DFT results

Within PET-MAD-S 1.6 (machine-learned potential), Ge4PdPt3Ti4 (P-43m) is found to have a polycrystalline longitudinal elastic wave velocity v_l of 4.937 km/s, a polycrystalline shear wave velocity of 2.586 km/s and a Debye temperature from elastic constants of 331.9 K.

rock-salt OZn was studied in PBEsol, where its polycrystalline longitudinal elastic wave velocity v_l equals 6.353 km/s, its polycrystalline shear wave velocity equals 3.163 km/s and its Debye temperature from elastic constants equals 494.5 K. In experiments on OZn (P63mc), the transverse speed of sound is 2.72 km/s and the Debye temperature is 440 K (calorimetric, adiabatic calorimetry below 20 K). In experiments on OZn (hexagonal, point group 6mm, P63mc), the longitudinal speed of sound is 6400 m/s (single crystal, extensional mode).

AlAs2Ga2P (Imm2) was studied in PBE, where its polycrystalline longitudinal elastic wave velocity v_l equals 5.455 km/s, its polycrystalline shear wave velocity equals 3.197 km/s and its Debye temperature from elastic constants equals 372.8 K.

rock-salt LuN was studied in PET-OMAD-S (machine-learned potential), where its polycrystalline longitudinal elastic wave velocity v_l equals 5.269 km/s, its polycrystalline shear wave velocity equals 3.386 km/s and its Debye temperature from elastic constants equals 474.7 K.

GeRu (Pm-3m) was studied in r2SCAN, where its polycrystalline longitudinal elastic wave velocity v_l equals 5.619 km/s, its polycrystalline shear wave velocity equals 2.677 km/s and its Debye temperature from elastic constants equals 375.4 K.

O3SnZr (Pm-3m) (lattice parameters set to PbZrO3 values) was studied in PET-OMAD-S (machine-learned potential), where its polycrystalline longitudinal elastic wave velocity v_l equals 6.437 km/s, its polycrystalline shear wave velocity equals 3.424 km/s and its Debye temperature from elastic constants equals 470.5 K.